{"formula": "Cu3Au-type TiPt3", "case": "+1% uniaxial strain along [111]", "xc": "EAM (force field)", "volume [Å³ per atom]": 15.5, "experiment": "unstrained TiPt3 (Pm-3m): volume = 14.80 Å³/atom (diffraction)"}
{"formula": "Hf2GaN", "sg": "P63/mmc", "xc": "SCAN+rVV10", "remark": "doubtful: it includes the strain energy of another functional's geometry", "formation energy [eV per atom]": -1.28}
{"formula": "InGa4As2Sb3", "sg": "Imm2", "case": "+2% biaxial strain in the (001) plane, other dimensions held", "xc": "r2SCAN meta-GGA", "remark": "without LO-TO splitting", "highest zone-center phonon [cm⁻¹]": 236}
{"formula": "4H-ZnS", "sg": "P63mc", "case": "+1% uniaxial strain along [11-20]", "xc": "GGA-PBEsol", "static dielectric constant": 9.0, "experiment": "unstrained ZnS (phase not stated): static permittivity = 8.7 (polycrystal, 298 K, DC)"}
{"formula": "Hf3N4", "sg": "C2/m", "case": "-2.25% biaxial strain in the (001) plane", "xc": "GGA-PBEsol", "remark": "without LO-TO splitting", "highest zone-center phonon [cm⁻¹]": 766}
{"formula": "PdSe2Br2Cl4", "sg": "P-1, No. 2", "case": "at 2 GPa", "xc": "HSE06+D3", "remark": "doubtful: it relaxed to a cell whose proportions differ from the given one's by over 8%; without LO-TO splitting", "highest zone-center phonon [cm⁻¹]": 419}
{"formula": "MgTiAuAg", "sg": "F-43m, No. 216", "xc": "DFT-LDA", "density of states within about 0.2 eV of the Fermi level [states/eV per atom]": 0.606, "mean Fermi velocity [10⁵ m/s]": 3.697}
{"formula": "La2GaFeO6", "sg": "R-3, No. 148", "xc": "HSE06 hybrid DFT", "remark": "not the ground state", "calculated band gap [eV]": 3.41}
{"formula": "Ba2SrB2O6", "sg": "R-3m, No. 166", "xc": "HSE06 hybrid DFT", "calculated smallest direct gap [eV]": 5.224}
{"formula": "magnetite (Fe3O4)", "case": "+3% uniaxial strain along [001]", "xc": "HSE06 hybrid DFT", "magnetic moment [μB per atom]": 2.00, "experiment": "unstrained Fe3O4 (Fd-3m): saturation moment per atom = 0.586 μB (approximate)"}
{"formula": "HfTaIr2", "sg": "Pm, No. 6", "xc": "GGA-PBEsol", "lowest optical phonon at the zone centre (negative if imaginary) [cm⁻¹]": 89.87}
{"formula": "Na2LiRhH6", "sg": "P-3m1, No. 164", "xc": "r2SCAN meta-GGA", "lowest optical phonon at the zone centre (negative if imaginary) [cm⁻¹]": 135.0}